{"formula": "Y2Cu2O5(0 1 0) surface", "sg": "C2/m", "case": "3.9 Å film", "xc": "DFT (r2SCAN)", "ionization potential [eV]": 4.76}
{"formula": "1T-PtS2", "sg": "P-3m1", "case": "Ir substituting for Pt, 1 in 9", "xc": "HSE06+D3(BJ)", "calculated largest Eg near the Fermi energy [eV]": 0.811, "calculated electronic gap between occupied and empty levels [eV]": 0.000, "expt.": "undoped PtS2 (P-3m1): band gap = 0.95 eV (layer-type structure)"}
{"formula": "Fe2PtNi", "sg": "R-3m", "xc": "DFT-PBEsol", "net magnetization [μB/atom]": 1.58}
{"formula": "HgZnSSe", "sg": "Pm", "xc": "DFT-PBEsol", "remark": "without LO-TO splitting", "highest phonon wavenumber at q = 0 (without LO–TO splitting) [cm⁻¹]": 297}
{"formula": "TaNb7P8", "sg": "Cmm2", "case": "neutral Nb vacancy (site 1 of 4), 32-atom cell", "xc": "DFT (r2SCAN)", "D(E) averaged from about 0.4 eV below to about 0.4 eV above EF [states/eV per atom]": 0.385}
{"formula": "Zr6GaBi2", "sg": "P-62m", "xc": "PET-OMat-S (machine-learned potential)", "volume [Å^3/atom]": 23.0}
{"formula": "Be2In4SiGeN8", "sg": "Amm2", "xc": "DFT-PBEsol", "electron effective mass m* [m_0]": 0.16}
{"formula": "Mg14CuBi", "sg": "P-6m2", "case": "Al substituting for Mg (next to 12 Mg), 2.38% Al", "xc": "DFT (r2SCAN)", "unit-cell parameter a [angstrom]": 6.294, "c lattice constant [angstrom]": 10.16, "doped-site bond distance d_avg, averaged over the 12 nearest neighbours [angstrom]": 3.097, "per-atom volume change ΔV/V0 [%]": -0.769}
{"formula": "Cs2KInCl6", "sg": "Fm-3m", "case": "(110) surface, 15.4 Å film", "xc": "hybrid DFT (HSE06)", "average nearest-neighbor distance [angstrom]": 2.788, "slab thickness between the outermost nuclei [angstrom]": 14.77, "shortest interatomic distance [angstrom]": 2.451}
{"formula": "Sc5Sb4Se", "sg": "Immm", "case": "neutral selenium-on-antimony antisite (site 2 of 2), 30-atom cell, from the pure elements", "xc": "r2SCAN+SOC", "remark": "doubtful: it includes the strain energy of another functional's geometry", "ΔEf [eV]": -1.31}
{"formula": "trirutile Ta2VO6", "case": "scandium substituting for vanadium, 1 in 4", "xc": "r2SCAN+D3(BJ)-ATM", "remark": "not the ground state; doubtful: it includes the strain energy of another functional's geometry", "substitution energy [eV]": -2.45}
{"formula": "La9Ga4(1 0 1) surface", "sg": "I4/m", "case": "9.3 Å film", "xc": "DFT-PBEsol", "work function Φ [eV]": 2.63}
{"formula": "cesium hexachloroplumbate(IV) (Cs2PbCl6)", "sg": "P-3", "case": "neutral vacant chlorine site, 27-atom cell", "xc": "GW (G0W0 from r2SCAN)", "calculated largest Eg near the Fermi energy [eV]": 2.585, "calculated electronic gap between occupied and empty levels [eV]": 1.595}
{"formula": "Lu2VBiO8", "sg": "I-4", "xc": "AM05", "remark": "doubtful: it includes the strain energy of another functional's geometry", "enthalpy of formation [eV/atom]": -2.43}
{"formula": "Sc8TeSe7", "sg": "C2/m", "xc": "PET-MAD-S 1.6 (machine-learned potential)", "bulk modulus B0 [GPa]": 86}
{"formula": "CrI3", "sg": "R-3", "xc": "vdW-DF2", "net magnetization [μB/atom]": 0.75, "expt.": "saturation moment per atom = 0.75 μB (SQUID magnetometry)"}
{"formula": "K3H2F(1 0 0) surface", "sg": "Immm", "case": "3.9 Å film", "xc": "DFT (r2SCAN)", "electron affinity χ [eV]": 0.33}
{"formula": "ScHfPt6", "sg": "P4/mmm", "xc": "DFT (r2SCAN)", "D(E) averaged from about 0.4 eV below to about 0.4 eV above EF [states/eV per atom]": 0.440}
{"formula": "chalcopyrite CuBS2", "case": "nickel substituting for copper, 1 in 8", "xc": "TM", "calculated electronic gap between occupied and empty levels [eV]": 0.517}
{"formula": "Y3PdAl3Si2", "sg": "P-62m", "xc": "DFT-PBEsol", "remark": "without LO-TO splitting", "highest phonon wavenumber at q = 0 (without LO–TO splitting) [cm⁻¹]": 324}
{"formula": "zirconium disulfide (ZrS2)", "sg": "R-3m", "case": "nanosheet, 3 layers", "xc": "rVV10", "ionization potential [eV]": 6.57, "expt.": "ZrS2 (P-3m1): ionisation energy = 6.9 eV (single crystal, (001) face, photoemission threshold)"}
{"formula": "GeSc2Te4(1 0 0) surface", "sg": "I-4m2", "case": "8.7 Å film", "xc": "DFT (r2SCAN)", "electron affinity χ [eV]": 4.13}
{"formula": "LaIrZn", "sg": "Pnma", "case": "(100) surface, 10.6 Å film", "xc": "hybrid DFT (HSE06)", "work function Φ [eV]": 3.99}
{"formula": "Be2HgZnS4(0 1 0) surface", "sg": "Cm", "case": "9.2 Å film", "xc": "DFT-PBEsol", "electron affinity χ [eV]": 3.79}